Calculated properties

When trigonal CaZnO2 (space group P3m1) is calculated with GGA-PBEsol, the calculated lowest direct band-gap energy E_dir is 2.258 eV.
We ran r²SCANh on cubic BaSrTi2O6 (space group Fm-3m) and found that its calculated lowest direct band-gap energy E_dir is 3.072 eV. As measured, BaSrTi2O6 (alloy, Pm-3m) has a smallest direct gap of 3.96 eV (film, optical transmittance).
We ran GGA-PBE on tetragonal GaAl4P5 (space group I-4) and found that its calculated lowest direct band-gap energy E_dir is 2.089 eV.
We ran GGA-PBEsol on zinc-blende SiGe (+3.6% (110) biaxial strain) (remark: doubtful: the gap is so narrow that the bands may be crossed or inverted) and found that its calculated lowest direct band-gap energy E_dir is 0.654 eV.
We ran HSE on monoclinic HfZrTi2O8 (space group Cm) (under uniaxial strain of -3% in the [010] direction) and found that its calculated lowest direct band-gap energy E_dir is 5.164 eV.
We ran mBJ on ScLuTa2O8 (space group P2) and found that its calculated lowest direct band-gap energy E_dir is 5.076 eV.
We ran rev-vdW-DF2 on trigonal WMoSe2Te2 (space group P3m1) (remark: doubtful: the gap is so narrow that the bands may be crossed or inverted) and found that its calculated lowest direct band-gap energy E_dir is 0.469 eV.
We ran GW (G₀W₀@PBE) on BiOF (space group R-3m) (-3.6% biaxial strain in the (0001) plane) and found that its calculated lowest direct band-gap energy E_dir is 4.231 eV. In experiments on unstrained BiOF (P4/nmm), the band gap is 3.93 eV (powder, diffuse reflectance).
We ran PBE0@PBE on monoclinic Si3Ge3N8 (space group Pm) and found that its calculated lowest direct band-gap energy E_dir is 5.400 eV.
We ran r²SCAN on B20 RuGe (space group P213) and found that its calculated lowest direct band-gap energy E_dir is 0.308 eV. Measurements on it find a band gap of 0.15 eV (B20 cubic, ceramic, electrical resistivity).
We ran PBE+D3 on CsLaAu4O8 (space group I-4) and found that its calculated lowest direct band-gap energy E_dir is 1.465 eV.
When monoclinic SiO2 (space group C2/c) (under uniaxial strain of -3% in the [001] direction) is calculated with revPBE+D3(BJ), the calculated lowest direct band-gap energy E_dir is 6.051 eV. Experimentally, unstrained SiO2 (P42/mnm) has an optical gap of 8.75 eV (single crystal, 290 K, optical absorption threshold).
We ran HSE06@PBE on scheelite-type PbWO4 (space group I4_1/a) and found that its calculated lowest direct band-gap energy E_dir is 4.600 eV. As measured, PbWO4 (I41/a) has an optical gap of 4.2 eV (room-temperature reflectance maximum).
We ran HSE03 on monoclinic BaTi2O5 (space group C2/m) and found that its calculated lowest direct band-gap energy E_dir is 3.530 eV.
When rhombohedral In2AlGaO6 (space group R3) (-1% (0001) biaxial strain) is calculated with revPBE, the calculated lowest direct band-gap energy E_dir is 2.174 eV.
When hexagonal WS2 (space group P6_3/mmc) (+3.6% biaxial (0001) strain at constant perpendicular cell length) is calculated with r²SCAN, the calculated lowest direct band-gap energy E_dir is 1.507 eV. As measured, unstrained WS2 (P63/mmc) has a smallest direct gap of 1.98 eV (300 K, A exciton transition energy, exciton binding not added).